Computed values

r²SCAN predicts that intermetallic TiIn in P4/mmm (remark: doubtful: the cell's symmetry or starting geometry may have kept it from a lower structure) has a lattice constant a of 3.585 Å and a lattice constant c of 2.981 Å.
HSE06 predicts that Ta2VSnSe8 in P3m1 (-3% uniaxial strain along [11-20], other dimensions held) has a largest spin moment on one atom of 1.733 μB.
MACE-MPA-0 (machine-learned potential) predicts that NiPd4Se (nickel palladium selenide) in C2/m has a volume of 15.0 Å³ per atom.
RPA@PBEsol gives intermetallic TaRh in Pm-3m (remark: doubtful: it includes the strain energy of another functional's geometry) a formation energy of -0.27 eV per atom.
PBEsol predicts that intermetallic MnNi5Ga6 in Immm (remark: not the ground state) has a volume of 12.0 Å³ per atom.
r²SCAN+D3(BJ) predicts that tetragonal BiOBr in P4/nmm (-1.5% biaxial strain in the (001) plane) has an onset of strong absorption (10 per μm) of 3.886 eV, a reflectance at 589 nm of 20.21 %, a refractive index at 589 nm of 2.634, an extinction coefficient at 589 nm of 0.000, a refractive index at 193 nm of 2.108 and an extinction coefficient at 193 nm of 2.221. As measured, BiOBr (layered BiOBr, P4/nmm) has a refractive index of 2.2 (nanostructure, at 1550 nm, in the basal plane, spectral ellipsometry).
MS2 gives Hf3InN (hafnium indium nitride) in Pm-3m (remark: doubtful: it includes the strain energy of another functional's geometry) a formation energy of -0.78 eV per atom.
PBEsol gives CsMg3CdSb3 (cesium magnesium cadmium antimonide) in Pmm2 a hole mass (harmonic mean over directions) of 0.503 m_e, a shear modulus (Hill average) of 14.90 GPa, a Young's modulus (Hill average) of 37.03 GPa, a Poisson's ratio (Hill average) of 0.243 and a longitudinal speed of sound in a polycrystal of 3.107 km/s.
r²SCAN+D4 predicts that Al4GaB3As8 in Cm (same cell size and shape as GaAl4B3P8) has a calculated smallest direct gap of 0.807 eV.
rev-vdW-DF2 gives Cd4Sn3S7 in Imm2 a density of states within about 0.4 eV of the Fermi level of 0.115 states/eV per atom.
r²SCAN gives Ba2CoPtN (barium cobalt platinum nitride) in P4/mmm (same cell size and shape as Ca2CoPtN) an elastic Debye temperature of 259.6 K.
PBEsol predicts that Lu3ZrAs4 (lutetium zirconium arsenide) in Cmmm (same cell size and shape as Y3ZrAs4) has a mean distance to the nearest neighbour of 2.805 Å and a mean distance from the Lu site to its 6 nearest neighbours of 2.835 Å.
PBEsol predicts that intermetallic MnCo3 in R-3m has a net magnetic moment of 0.47 μB per atom. Experiment gives Co0.75Mn0.25 (alloy, Fm-3m) a saturation moment per atom of 0.5 μB (magnetisation).
vdW-DF2 predicts that 4Hb-tantalum(IV) selenide (uniaxial strain ε = -0.8% along [11-20]) has a density of states within about 0.4 eV of the Fermi level of 0.579 states/eV per atom.
HSE06 gives ScLiNaSbS4 in P2/m a volume of 20.2 Å³ per atom.
PBEsol predicts that Lu2S2Te in Immm has a lowest optical phonon at the zone centre (negative if imaginary) of 34.28 cm⁻¹, a mean electronic relative permittivity of 7.772 and a long-wavelength refractive index (mean over directions) of 2.788.
r²SCAN+D3(BJ) predicts that TiPt2Se3Te3 in P31m (+2.4% biaxial strain in the (0001) plane, other dimensions held) has an energy relative to the unstrained cell of 11.76 meV/atom and a mean in-plane stress, positive in tension of 3.124 GPa.
r²SCAN gives Cd4BeS5 (cadmium beryllium sulfide) in R3m a calculated band gap of 1.76 eV.
AM05 gives TlPbIBr2 in Cmc21 (remark: doubtful) a hole mass (harmonic mean over directions) of 0.885 m_e.
WC predicts that SrMgSn2Se4 (strontium magnesium tin selenide) in Cmmm has a calculated band gap of 0.00 eV.
PBEsol predicts that In3Ga4AlN8 in Pm has a mean electron effective mass of 0.11 electron masses.
r²SCAN gives Mg3CdZn3O7 (magnesium cadmium zinc oxide) in R3m ((0001) biaxial strain, ε = -1.2%) a strain normal to the (0001) plane of 0.859 %.
MACE-MPA-0 (machine-learned potential) predicts that In2BP2As in Cm has an elastic Debye temperature of 262.0 K.
r²SCAN+D3(BJ) gives C10H8ClP3 in P-1 a lowest optical phonon at the zone centre (negative if imaginary) of -25.03 cm⁻¹.